Computed values

rutile MgF$_{2}$ was studied in revPBE+D3 (remark: without LO-TO splitting), where its top zone-centre optical mode equals 503 cm^-1. Experimentally, MgF2 (P42/mnm) has a highest zone-centre phonon of 515 cm⁻¹ (polarized Raman scattering at room temperature).